BiTaTe4 in P2/m / PBE+D3(BJ) / formation energy from the elements -0.16 eV/atom
Hg3S2Te in I-4m2 / PET-OMAD-S (machine-learned potential) / formation energy from the elements -0.15 eV/atom
InGaSbAs in Pmm2 / DFT (PBE) / formation energy from the elements -0.18 eV/atom
SnCdO2 in Cm / SevenNet-0+D3(BJ) (machine-learned potential) / formation energy from the elements -1.19 eV/atom
PtCu3 in R-3m / PET-OMat-S (machine-learned potential) / formation energy from the elements -0.07 eV/atom [experimental value: PtCu3 (Pm-3m): formation enthalpy = -43.19 kJ/mol (powder, direct synthesis calorimetry)]
Li2AuBi in F-43m / DFT (r2SCAN) / formation energy from the elements -0.47 eV/atom
NbW2 in P-3m1 / MACE-MPA-0 (machine-learned potential) / formation energy from the elements 0.40 eV/atom
MnFePt3Ni3 in P4mm / SevenNet-l3i5 (machine-learned potential) / formation energy from the elements -0.13 eV/atom
HfTiV2Si4 in Pm / PET-OMat-S (machine-learned potential) / formation energy from the elements -0.58 eV/atom
HfNb5C3N3 in Cm / DFT (r2SCAN) / formation energy from the elements -1.07 eV/atom
Hf2VCN2 in P3m1 / DFT (PBEsol) (remark: doubtful: it includes the strain energy of another functional's geometry) / formation energy from the elements -1.56 eV/atom
WAs in P63mc / RPBE (remark: doubtful: it includes the strain energy of another functional's geometry) / formation energy from the elements 0.58 eV/atom
InGa3Te2Se2 in P3m1 / PBE+D3(BJ) / formation energy from the elements -0.37 eV/atom
InGa7Se8 in P3m1 / r²SCAN+D3(BJ) / formation energy from the elements -0.67 eV/atom
InAlN2 in P3m1 / MACE-MPA-0 (machine-learned potential) / formation energy from the elements -0.61 eV/atom
Cs2YAsSe in P-6m2 / DFT (LDA) / formation energy from the elements -0.70 eV/atom